DFT results

Crystal  Symmetry  Case  observed  Method  Remark  Calculated energy band gap [eV]
15R-ZnS  -  -  ZnS (zinc-blende, F-43m): band gap = 3.67 eV (298 K, direct, optical absorption)  HSE06+D4  -  3.5
NbP  I41md  -  band gap = 0 eV (non-centrosymmetric tetragonal, metallic, no gap)  HSEsol  -  0.0
Sb$_{2}$Se$_{2}$Te  Cm  -  -  HSE06@PBE  doubtful: the step to a band edge, which was taken from another method's bands, may not hold here  0.3
ZnSiN$_{2}$  R3m  (11$\bar{2}$0) surface, 6.1 Å film  -  optB88-vdW  -  1.5
Ba$_{2}$Sr$_{2}$HfNbTi$_{2}$O$_{12}$  P$\bar{4}$m2  -  -  r²SCAN  -  0.0
Zr  Fm$\bar{3}$m  (001) surface, 4.5 Å film  bulk Zr (hexagonal, P63/mmc): band gap = 0 eV (a metal, no gap)  LDA  -  0.0
B1 PbS  -  (110) surface, 12.5 Å film  bulk PbS (Fm-3m): band gap = 0.41 eV (powder, diffuse reflectance)  HSEsol  -  1.5
MoSeS  C2/m  two-dimensional (2D) nanosheet, 1 layer  MoSeS (Janus 1H monolayer, P3m1): optical gap = 1.75 eV (monolayer, 77 K, photoluminescence)  r2SCAN+D3(BJ)  -  1.7